Calculated properties

* YAlSiO5 [Pbam]: an estimate of Ce³⁺'s light (r2SCAN+U ΔSCF and a learned potential's force constants, scaled to measurement) estimated energy of Ce³⁺'s 5d-4f emission 3.07 eV
* FGdO [R$\bar{3}$m]: an estimate of Ce³⁺'s light (PBEsol ΔSCF and a learned potential's force constants, scaled to measurement) estimated energy of Ce³⁺'s 5d-4f emission 3.40 eV